DFT (r2SCAN) run on In2Ga3Al2As7 in R3m finished: formation enthalpy = -0.46 eV/atom
DFT (r2SCAN) run on Au8Zn2Al in C2/m, -2% biaxial strain in the (100) plane finished: longest Al bond length in the first coordination shell = 3.288 Å, lattice strain perpendicular to the (100) planes = 3.614 %
DFT (r2SCAN) run on MoIr7 in P-6m2 finished: formation enthalpy = -0.11 eV/atom
DFT (r2SCAN) run on FePdS2 in P-6m2 finished: atomic volume = 16.0 Å³ per atom
DFT (LDA) run on stannous sulfide in P21/m finished: Hill shear modulus = 20.74 GPa, polycrystalline Young's modulus (Hill) = 54.91 GPa, Poisson's ratio (Voigt–Reuss–Hill average) = 0.324 [experiment: SnS (Pnma): shear modulus 23.1 GPa (at room temperature, from the speeds of sound, on a sintered polycrystal), Young's modulus 39.6 GPa (ultrasonic pulse echo), Poisson's ratio 0.37 (ultrasonic pulse echo)]
WC run on CoNiCu2 in P-6m2 finished: magnetic moment = 0.41 μB per atom
r2SCAN-L run on PdAuCu3In in P3m1 finished: density of states within about 0.2 eV of the Fermi energy = 0.334 states/eV per atom
DFT (PBEsol) run on HfTi2Zn2Al2 in C2/m, +1.5% biaxial strain in the (001) plane finished: density of states within about 0.4 eV of the Fermi energy = 0.760 states/eV per atom, ΔE vs. the undeformed cell = 4.786 meV/atom, direction-averaged in-plane stress σip (positive for tension) = 3.139 GPa
DFT (r2SCAN) run on Mg3SiO in Imma finished: calculated density = 2.668 g/cm3, mean nearest-neighbour distance = 2.239 Å, lattice parameter a = 5.899 Å, b-axis lattice constant = 8.346 Å, c lattice constant = 5.915 Å, mean distance between the magnesium site and the 2 closest atoms = 2.090 Å
PET-OMAD-S (machine-learned potential) run on B5P2AsSb2 in Imm2 finished: lowest ω_opt(Γ) (< 0 if imaginary) = 94.57 cm-1
optB88-vdW run on HgZn3Se2Te2 in Pmm2 finished: formation enthalpy = -0.42 eV/atom
DFT (PBEsol) run on BaSrAu2S2F2 in P4mm (remark: without LO-TO splitting) finished: highest phonon wavenumber at q = 0 (without LO–TO splitting) = 289 cm-1
DFT (r2SCAN) run on cobalt monoselenide in P42/mmc finished: theoretical VBM–CBM gap = 0.00 eV
DFT (PBEsol) run on BeO in P42/mnm, -3% uniaxial strain along [100], other dimensions held finished: electron effective mass = 0.60 m_0
DFT (r2SCAN) run on K2AgF3 in P-3m1 finished: formation enthalpy = -2.33 eV/atom
DFT (r2SCAN) run on beta-dialuminium titanium pentaoxide in Cmcm, +2% uniaxial deformation along [001], cell otherwise fixed finished: electron effective mass = 2.45 m_0
BEEF-vdW run on Hf7AlN2 in Fm-3m finished: density of states within about 0.2 eV of the Fermi energy = 0.857 states/eV per atom, Hill shear modulus = 70.75 GPa, polycrystalline Young's modulus (Hill) = 184.1 GPa, elastic modulus C11 = 243.5 GPa, elastic modulus C12 = 109.5 GPa, elastic modulus C44 = 73.34 GPa
PET-MAD-S 1.6 (machine-learned potential) run on Ti2Nb2IrCu in P4/mmm (remark: doubtful: the cell is unstable against strain in DFT) finished: bulk elastic modulus = 155 GPa
WC run on Hf2ZrTiN4 in C2/m finished: density of states within about 0.2 eV of the Fermi energy = 0.366 states/eV per atom
hybrid DFT (HSE06) run on Mg2ZnHgSe4 in Cm, uniaxially strained by -2% along [100] finished: theoretical min. direct gap = 2.045 eV, ΔE vs. the undeformed cell = 2.190 meV/atom, σ (uniaxial, tension positive) = -1.313 GPa
PET-OMAD-S (machine-learned potential) run on CaGa2Se2Te2 in Cccm, biaxially strained by +2.4% in the (001) plane finished: ΔE vs. the undeformed cell = 7.196 meV/atom, direction-averaged in-plane stress σip (positive for tension) = 1.686 GPa
DFT (LDA) run on LiLuNiPb in F-43m, +1.5% biaxial strain in (001), no Poisson relaxation (remark: doubtful: the gap is so narrow that the bands may be inverted) finished: directionally averaged hole effective mass (harmonic mean) = 0.216 m_0
DFT (r2SCAN) run on Mg2AlBiO6 in R3, biaxially strained by +0.8% in the (0001) plane finished: theoretical min. direct gap = 2.103 eV
DFT (PBEsol) run on Co2Ni2Cu3 in Imm2, 16 GPa finished: magnetic moment = 0.57 μB per atom
hybrid DFT (HSE06) run on ScCr2AlO6 in R3, uniaxially strained by -0.8% along [0001] finished: magnetic moment = 0.60 μB per atom
PBEsol+SOC run on TaCo2 in Fd-3m finished: magnetic moment = 0.18 μB per atom
SevenNet-0 (machine-learned potential) run on ZrNi5As in P4/mmm finished: bulk elastic modulus = 175 GPa
r2SCAN+D3(BJ)-ATM run on C8H26Al2N4 in P-1 finished: directionally averaged hole effective mass (harmonic mean) = 2.994 m_0
r2SCAN+rVV10 run on Mo4SeTe7 in P3m1, biaxially strained by -2.4% in the (0001) plane finished: lattice parameter a = 3.431 Å, c lattice constant = 28.49 Å, calculated density = 7.752 g/cm3, mean nearest-neighbour distance = 2.679 Å, shortest bond length from Te to its first coordination sphere = 2.703 Å, longest Te bond length in the first coordination shell = 2.712 Å
hybrid DFT (HSE06) run on ScGaTa2O8 in Cm finished: mean distance between the scandium site and the 6 closest atoms = 2.092 Å
PET-OMat-S (machine-learned potential) run on Hg3Be2Se4Te in R3m (remark: without LO-TO splitting) finished: highest phonon wavenumber at q = 0 (without LO–TO splitting) = 507 cm-1
SevenNet-0 (machine-learned potential) run on TaMn3Pd12 in P4/mmm finished: bulk elastic modulus = 125 GPa